BLYP predicts that Yb2Ni12P7 in P-6, hexagonal has a V/N of 13 Å^3/atom. Experiment gives Yb2Ni12P7 (P-6) a volume of 12.36 Å³/atom (diffraction).
DFT-r2SCAN gives Ga4SnSe7 in Pc, monoclinic a V/N of 27 Å^3/atom. Experiment gives Ga4SnSe7 (Pc) a volume of 26.25 Å³/atom (293 K, diffraction).
HISS predicts that hexagonal LaBr3 (after r2SCAN+rVV10 structural relaxation) has a calculated band gap of 5.1 eV. In experiments on it, the optical gap is 5.4 eV (10 K, synchrotron luminescence excitation spectra).
RPBE predicts that tetragonal spinel ZnMn2O4 (remark: the highest of several in any direction) has a zone-center LO phonon frequency of 655 cm-1.
rVV10 gives delta-MoN in P63mc, hexagonal a bulk modulus of 308 GPa. As measured, it has a bulk modulus of 345 GPa (powder, synchrotron X-ray diffraction in a diamond anvil cell).
DFT-HSE06 predicts that defect chalcopyrite HgIn2Se4 has a V/N of 30 Å^3/atom. Measurements on it find a volume of 28.00 Å³/atom (diffraction).
DFT-PBEsol predicts that V4O7 in P-1 has a formation energy from the elements of -2.4 eV/atom. Experimentally, it has a formation enthalpy of -635 kcal/mol (298 K).
B3LYP predicts that K3Cu3Th2S7 in Cmcm, orthorhombic has a formation energy from the elements of -1.6 eV/atom.
rev-vdW-DF2 gives BaH2 in Pnma, orthorhombic a calculated band gap of 2.8 eV.
AM05 predicts that Fe2BP3O12 in P63/m, hexagonal has a lattice constant a of 8.104 Å and a cell parameter along the c axis of 7.466 Å. In the lab, Fe2BP3O12 (P63/m) shows a = 8.031, c = 7.409 Å (hexagonal).
DFT-HSE06 gives Cd4As2I3 in Pa-3, cubic (after r2SCAN+rVV10 structural relaxation) a calculated band gap of 2.2 eV.
BLYP gives B2 RhAl in Pm-3m, cubic a V/N of 14 Å^3/atom.